First-principles data

Compound; Space group; Theory; Computed energy band gap [eV]; experiment
RuWTa2; Fm-3m, no. 225; DFT (r2SCAN); 0.00; -
KMo3S3; P63/m; DFT (PBEsol); 0.00; -
SnCsCl3; Cmc21, no. 36; hybrid DFT (HSE06); 4.69; SnCsCl3 (phase not stated): optical gap = 2.88 eV (optical transmission)
HgK2I4; P-4m2, no. 115; hybrid DFT (HSE06); 1.68; -
Mo2ZnLi2N4; R-3m, no. 166; DFT (r2SCAN); 0.66; -
beta-HgAg2I4; -; DD-r²SCANH with spin-orbit coupling; 2.43; HgAg2I4 (I-4): band gap = 2.45 eV (nanostructure, diffuse reflectance)
In2HgSiTe4; I-42m, no. 121; hybrid DFT (HSE06); 0.09; -
VAg3O4; R3c, no. 161; hybrid DFT (HSE06); 2.36; -
AgAlS2; P3m1; hybrid DFT (HSE06); 2.89; AgAlS2 (chalcopyrite, I-42d): band gap = 3.13 eV
Ti3B4C; R-3m, no. 166; DFT (r2SCAN); 0.00; -
ZnCaNCl; Cmcm, no. 63; DFT (r2SCAN); 2.71; -
GaAcO3; Imma, no. 74; hybrid DFT (HSE06); 4.88; -
InBi2PSe3; P3m1, no. 156; hybrid DFT (HSE06); 1.19; -
Be4MgS5; C2, no. 5; hybrid DFT (HSE06); 4.12; -
Pb3TlRb2F9; P3c1, no. 158; hybrid DFT (HSE06); 4.98; -
CuK2Sb; Cmcm, no. 63; r²SCAN+rVV10; 1.30; -
ScBaRbH6; P-6, no. 174; DD-r²SCANH with spin-orbit coupling; 4.22; -
rhombohedral CsGeCl3; R3m; r²SCAN+rVV10; 1.99; -
Ga2Tl2Sb2O7; P-3m1, no. 164; hybrid DFT (HSE06); 3.92; -
Tl4Sn2SiO11P2; P21, no. 4; G0W0 with spin-orbit coupling; 4.12; -
NiSb2; Pa-3, no. 205; DFT (r2SCAN); 0.00; -
Ac3CuSnO7; P63; DFT (r2SCAN); 1.54; -
β-TiLi2O3; C2/c, no. 15; DD-r²SCANH; 5.75; -
Cu3K2CsAs2; R-3m, no. 166; hybrid DFT (HSE06); 1.85; -